HSE06 with spin-orbit coupling gives Cu2ZnGeSe2S2 [Pmn21] a calculated band gap of 1.4 eV. As measured, Cu2ZnGeSe2S2 (alloy, I-4) has a band gap of 1.69 eV (film, external quantum efficiency edge). hybrid DFT (HSE06) gives Cs2CdI4 [Pnma] a calculated band gap of 3.9 eV. DFT (r2SCAN) predicts that Se2Y3 [R-3m] has a calculated band gap of 0.0 eV. DFT (r2SCAN) predicts that In3VO6 [Ia-3] has a calculated band gap of 0.5 eV. r²SCAN+D4 predicts that SbScSe3 [P21/m] has a calculated band gap of 0.8 eV. DD-r²SCANH with spin-orbit coupling gives wurtzite zinc telluride [P63mc] a calculated band gap of 2.3 eV. When ZnTe (P63mc) is measured, the band gap is 2.3 eV (nanostructure, micro-photoluminescence of single nanowires at room temperature). hybrid DFT (HSE06) gives Ag2BeO4Si [Pca21] a calculated band gap of 2.3 eV. r²SCAN+rVV10 gives FeMn2Sn3 [Cmmm] a calculated band gap of 0.0 eV. G0W0 with spin-orbit coupling predicts that Be2CdTe3 [Fdd2] has a calculated band gap of 2.9 eV. hybrid DFT (HSE06) predicts that Ge7Hf24O64Si [P-42m] has a calculated band gap of 6.4 eV. hybrid DFT (HSE06) predicts that MgO2Zn [I41/amd] has a calculated band gap of 3.8 eV. As measured, MgO2Zn (alloy, P63mc) has a band gap of 4.5 eV (film). r²SCAN+rVV10 gives SSe3Zn4 [I-42m] a calculated band gap of 2.0 eV.